Compound & Symmetry & observed & Theory & Result \\
\hline
MgVO3 & P-1 & - & r2SCAN+rVV10 & computed bandgap energy 0.82 eV \\
tetragonal TaTiSi & P4/nmm, no. 129 & - & r2SCAN meta-GGA & volume per atom 15.5 Å3/atom \\
beta-Lu$_{2}$Si$_{2}$O$_{7}$ & - & optical gap 7.15 eV (10 K, exciton peak in synchrotron VUV luminescence excitation), density 6.23 g/cm³ (thortveitite type, monoclinic) & HSE06 hybrid DFT & computed smallest direct gap 6.51 eV; volumetric mass density 6.20 g/cc; formation energy with respect to competing phases -25 meV per atom \\
tetragonal MoLaN$_{3}$H$_{2}$ & P4mm, no. 99 & - & r2SCAN meta-GGA & volume per atom 10.6 Å3/atom \\
monoclinic Bi$_{2}$Au$_{2}$AgK$_{3}$ & C2/m, no. 12 & - & r2SCAN+rVV10, from the elastic constants & polycrystalline P-wave velocity V$_{P}$ 2.36 km s⁻¹; transverse elastic wave velocity v$_{t}$ of the polycrystalline material 1.30 km s⁻¹; Debye temperature (T$_{D}$) derived from the elastic tensor 136 K \\
tetragonal Pt$_{2}$GdSi$_{2}$ & I4/mmm, no. 139 & - & r2SCAN meta-GGA & maximum magnetic moment on an individual atom 7.10 μB; magnetization 0.00 T; absolute spin polarisation at the Fermi level 0.0 %; energy by which FM order is favored over the best competing order -10 meV per magnetic atom \\
UHTe & P4/nmm & - & r2SCAN meta-GGA & volume per atom 20.8 Å3/atom \\
CsCl-type MgPd & Pm-3m & - & derived from the RPA on formation and cohesion (on PBEsol's orbitals) & RPA-calculated energy of formation per atom of magnesium -1.49 eV \\
orthorhombic Ca$_{4}$NH$_{5}$ & Immm, no. 71 & - & r2SCAN meta-GGA & ΔE$_{f}$ -0.73 eV atom⁻¹ \\
TlFeCr$_2$O$_8$ & C2/m & - & r2SCAN meta-GGA & computed smallest direct gap 1.72 eV \\
trigonal Ge$_{2}$As$_{2}$Se$_{5}$ & P$\bar{3}$m1, no. 164 & - & r2SCAN+rVV10 & magnetization M 0.00 μ_B/atom \\
YCuTe2 & P3m1 & - & r2SCAN meta-GGA & mean sound velocity (Debye average) 2.32 km s⁻¹; fastest elastic wave speed in any crystal direction 4.13 km s⁻¹; minimum sound velocity over all directions 1.73 km s⁻¹; Z$_{ac}$ (polycrystalline) 23.2 MRayl; minimum lattice thermal conductivity at 300 K (Cahill model) 0.46 W/mK \\